DFT-PBEsol run on Ta2NaO6 [#227] finished: average volume per atom = 15.8 A^3/atom
DFT-PBEsol run on HfSiC2 [P63mc] finished: average volume per atom = 13.0 A^3/atom
DFT-r2SCAN run on HgCd3SeTe3 [#8] finished: average volume per atom = 33.7 A^3/atom
DFT-PBEsol run on Co2Ni2As3P [Pmm2] finished: average volume per atom = 13.2 A^3/atom
SevenNet-0 (machine-learned potential) run on Cu2Ga2Se3S [I4/mmm] finished: average volume per atom = 18.2 A^3/atom
rigid-ion Morse (force field) run on SiGeO4 [Cmmm] finished: average volume per atom = 8.9 A^3/atom
r²SCAN+rVV10 run on TiGeO4 [#65] finished: average volume per atom = 9.8 A^3/atom
DFT-PBEsol run on EuMg2Bi2 [P-3m1] finished: average volume per atom = 30.1 A^3/atom; vs experiment: volume = 30.90 Å³/atom (173 K, diffraction)
DFT-PBE run on zinc-blende BeS [F-43m] finished: average volume per atom = 14.5 A^3/atom
DFT-PBEsol run on ZrTi3S4O4 [Cm] finished: average volume per atom = 19.1 A^3/atom
PET-OMat-S+D3(BJ) (machine-learned potential) run on MoSTe [#160] finished: average volume per atom = 20.1 A^3/atom
DFT-PBE run on NiHfGe [#216] finished: average volume per atom = 16.8 A^3/atom
PET-MAD-S 1.6 (machine-learned potential) run on AuLi [#166] finished: average volume per atom = 15.0 A^3/atom
PET-OMat-S+D3(BJ) (machine-learned potential) run on Sb2SeTe2 [#166] finished: average volume per atom = 29.9 A^3/atom
DFT-PBE run on diamond-cubic Ge [Fd-3m] finished: average volume per atom = 24.2 A^3/atom; vs experiment: volume = 22.64 Å³/atom (298 K, diffraction)
Stillinger-Weber (force field) run on CdHgSTe [P3m1] finished: average volume per atom = 29.1 A^3/atom